Within PET-MAD-S 1.6 (machine-learned potential), NiAs-type BaO (space group P63/mmc) is found to have an atomic volume of 20.6 Å³/atom.

Within HSE06+D3, C₈H₄N₂S₂ (space group P2₁/c, No. 14) (remark: doubtful) is found to have a conduction-band effective mass of 3.43 m_0.

Within TM, BGa₂In₂Sb₅ (space group R3m, No. 160) (remark: doubtful: it includes the strain energy of another functional's geometry) is found to have a formation energy from the elements of 0.19 eV/atom.

Within r²SCAN, Ni₂Se₄Si (space group Fd3̄m, No. 227) is found to have a bulk modulus B0 of 90 GPa.

Within r²SCAN, Co₄Ru₅ (space group I4/mmm, No. 139) (+1% uniaxial strain along [110]) is found to have an atomic volume of 12.1 Å³/atom.

KBaHgBi (space group F-43m) was studied in optB88-vdW, where its conduction-band effective mass equals 0.17 m_0.

As₄LaSc₃Se₄ (space group Pm, No. 6) was studied in r²SCAN, where its formation energy from the elements equals -1.44 eV/atom.

AlMo₈NiTa₂ (space group P1̄, No. 2) was studied in HSE, where its DOS within ~0.4 eV of EF equals 0.619 states/eV per atom.

15R-zinc sulphide (space group R3m, No. 160) (+1.5% biaxial strain in the (0001) plane) was studied in LDA, where its conduction-band effective mass equals 0.17 m_0. As measured, unstrained ZnS (hexagonal (C6v)) has an electron mass of 0.28 m_e (single crystal).

Within optPBE-vdW, C₄Cr₂NbTa (space group P2/m, No. 10) is found to have a net spin moment of 0.44 μB/atom.

Within MACE-MPA-0 (machine-learned potential), AsSe₅Zr₄ (space group C2/m, No. 12) (-2.4% biaxial strain in the (001) plane) is found to have a strain energy of 11.62 meV/atom and a mean in-plane stress σ∥ (positive = tensile) of -3.339 GPa.

Ba2Ga3Al4Ge (space group P-4m2) was studied in PET-MAD-S 1.6 (machine-learned potential), where its lowest zone-center optical phonon frequency (negative if imaginary) equals 67.37 cm-1.

Within SevenNet-l3i5 (machine-learned potential), Ti5VFe6 (space group Immm) is found to have a G_VRH of 50.77 GPa, a Hill Young's modulus EH of 140.7 GPa, an isotropic Poisson ratio (VRH) of 0.385, a longitudinal wave speed cL in a polycrystal of 6.348 km s⁻¹, a vt (polycrystal) of 2.743 km s⁻¹ and a θD from the mean sound velocity of 394.1 K.

C14H18Br2N2Pd (space group P-1) (at 6 GPa) was studied in rVV10, where its atomic volume equals 8.2 Å³/atom. When C14H18Br2N2Pd (P-1) at ambient pressure is measured, the volume is 10.39 Å³/atom (100 K, diffraction).

Within HSE06+D3, C₇H₁₆F₃NO₃S (space group P1̄, No. 2) (at 1 GPa) (remark: doubtful) is found to have a mh* (harmonic average over directions) of 8.569 m_0.

MnRu (space group Pm3̄m, No. 221) (on the lattice of MnFe) was studied in PET-OMat-S (machine-learned potential) (remark: without LO-TO splitting), where its highest Γ-point phonon frequency equals 303 cm-1.